First-principles data

[HSE03+SOC] ordered Al₀.₅In₀.₅F₂ (space group No. 15): calculated direct band gap = 3.731 eV
[HISS] CaZnO₂ (space group No. 152): volume = 13.7 A^3/atom
[DD-r2SCANH] Cs2TeBr4I2 (space group I4/mmm): calculated band gap = 3.04 eV [lab value: Cs2TeBr4I2 (alloy, Fm-3m): optical gap 1.73 eV (300 K, UV-visible absorption onset)]
[HISS] NbSe (space group No. 194): volume = 17.3 A^3/atom
[rSCAN] MoPd4 (space group R-3m), -1.5% biaxial strain in the (0001) plane: electronic density of states near the Fermi level (within about 0.2 eV) = 1.247 states/eV per atom
[rVV10] 2H beta-GaSe, +1% biaxial strain in the (10-10) plane: frequency of the lowest Γ-point optical mode (negative values denote imaginary frequencies) = 14.97 cm^-1
[PET-OMAD-S+D3(BJ) (machine-learned potential)] Ga2TeSe (space group P-6m2), -2.4% uniaxial strain along [11-20]: volume = 25.0 A^3/atom
[PBEsol] half-Heusler TiIrAs, at 4 GPa (remark: without LO-TO splitting): top zone-centre optical mode = 267 cm^-1
[CHGNet 0.3.0 (machine-learned potential)] TiRh₂In (space group No. 225) (remark: without LO-TO splitting): top zone-centre optical mode = 135 cm^-1
[PET-OMat-S (machine-learned potential)] LuScSe₂ (space group No. 123): C44 = 5.09 GPa, Poisson's ratio (Voigt–Reuss–Hill average) = 0.368, aggregate compressional wave velocity VP = 3.816 km s⁻¹, shear sound speed (polycrystalline) = 1.744 km s⁻¹, θD from elastic constants = 210.2 K
[PBEsol] B₂NP (space group No. 26), +2.4% biaxial strain in the (001) plane: calculated band gap = 0.78 eV
[r²SCAN] MgLaLuSiO₆ (space group No. 146): mass density = 7.184 g/cc, average distance from each atom to its closest neighbor = 1.924 Å, lattice parameter a = 5.359 Å, length of lattice vector c = 12.89 Å, mean La–neighbor distance (12 nearest neighbors) = 2.687 Å, mean Lu–neighbor distance (12 nearest neighbors) = 2.669 Å
[vdW-DF3-opt1] HfTe (space group I41md): frequency of the lowest Γ-point optical mode (negative values denote imaginary frequencies) = 91.61 cm^-1
[HSE06] Cu2Sb-type MnAlGe (space group P4/nmm), at 15 GPa (remark: doubtful): frequency of the lowest Γ-point optical mode (negative values denote imaginary frequencies) = 125.1 cm^-1
[r²SCAN] CsNaLiF3 (space group I4mm): mass density = 3.971 g/cc, average distance from each atom to its closest neighbor = 2.188 Å, mean Na–neighbor distance (5 nearest neighbors) = 2.210 Å, mean Li–neighbor distance (5 nearest neighbors) = 2.080 Å
[SevenNet-l3i5 (machine-learned potential)] Mg₂Si₂PSbAs₂ (space group No. 5): Voigt–Reuss–Hill shear modulus = 19.03 GPa, VRH Young's modulus = 51.28 GPa, highest zone-center phonon frequency of the computed cell = 421.1 cm^-1, energy relative to the composition-weighted average of Mg₂Si₂PAs₃ and Mg₂Si₂PSb₃ in their C2 forms = 12.51 meV/atom, Poisson's ratio (Voigt–Reuss–Hill average) = 0.347, aggregate compressional wave velocity VP = 4.883 km s⁻¹
[HSE06] MgHgSeTe (space group No. 160): calculated band gap = 1.01 eV
[r2SCAN+SOC] NbRu (space group Cmmm): volume = 15.8 A^3/atom [lab value: NbRu (P4/mmm): volume 15.21 Å³/atom (diffraction)]
[r²SCAN] HfNbMo₂ (space group No. 225): mass density = 11.10 g/cc, average distance from each atom to its closest neighbor = 2.823 Å, lattice parameter a = 6.520 Å, ⟨d⟩ from the Nb site to its 8 NNs = 2.823 Å
[PET-MAD-S 1.6+D3(BJ) (machine-learned potential)] La₂YF₃At₆ (space group No. 8): incompressibility = 26 GPa
[r2SCAN-L] Ti₆Cd₂Cu (space group No. 69): electronic density of states near the Fermi level (within about 0.2 eV) = 0.816 states/eV per atom
[HSE06] ordered Sn₀.₂₅Si₀.₇₅ (space group No. 115), at 0.5 GPa: calculated band gap = 0.75 eV
[r²SCAN] ordered Ir₃Si₀.₅Ge₀.₅ (space group No. 121), +0.75% uniaxial strain along [001]: electronic density of states near the Fermi level (within about 0.2 eV) = 0.538 states/eV per atom, strain energy = 0.913 meV/atom, uniaxial stress σ (positive in tension) = 2.694 GPa
[PBEsol] Cd₃ZnS₃Te (space group No. 6), -0.5% biaxial strain in the (010) plane: frequency of the lowest Γ-point optical mode (negative values denote imaginary frequencies) = 40.04 cm^-1
[SOGGA] ZrSnTe₄ (space group No. 10): calculated band gap = 0.00 eV
[r²SCAN] Mg₃Cd₃HfO₈ (space group No. 12): ΔHf = -2.29 eV/atom
[PBEsol] ZnAlSbTe (space group R3m): hole effective mass mh* harmonically averaged over directions = 0.185 m_0, Voigt–Reuss–Hill shear modulus = 26.44 GPa, VRH Young's modulus = 67.68 GPa, C11 = 91.18 GPa, C12 = 33.68 GPa
[HSE06] Fe₄Ir (space group No. 87): ΔHf = -0.22 eV/atom
[r²SCAN] YPd2Al (space group P63/mmc): ρph(300 K) in the ab plane = 14.26 μΩ cm, 300 K lattice-scattering resistivity along c = 24.31 μΩ cm, λ = 0.382, electron MFP at 300 K = 7.683 nm
[PBEsol] Nb₅Pd (space group No. 65): electronic density of states near the Fermi level (within about 0.2 eV) = 0.846 states/eV per atom, Voigt–Reuss–Hill shear modulus = 67.97 GPa, VRH Young's modulus = 182.5 GPa, Poisson's ratio (Voigt–Reuss–Hill average) = 0.342, aggregate compressional wave velocity VP = 5.520 km s⁻¹, shear sound speed (polycrystalline) = 2.702 km s⁻¹
[LDA] RbAlPH (space group No. 186), +1.5% biaxial strain in the (0001) plane: frequency of the lowest Γ-point optical mode (negative values denote imaginary frequencies) = 66.58 cm^-1
[r²SCAN] CdTe (space group P42/mnm): mass density = 5.368 g/cc, average distance from each atom to its closest neighbor = 2.816 Å, lattice parameter a = 7.975 Å, length of lattice vector c = 4.669 Å, ⟨d⟩ from the Te site to its 4 NNs = 2.846 Å [lab value: CdTe (phase not stated): density 5.87 g/cm³ (4 K)]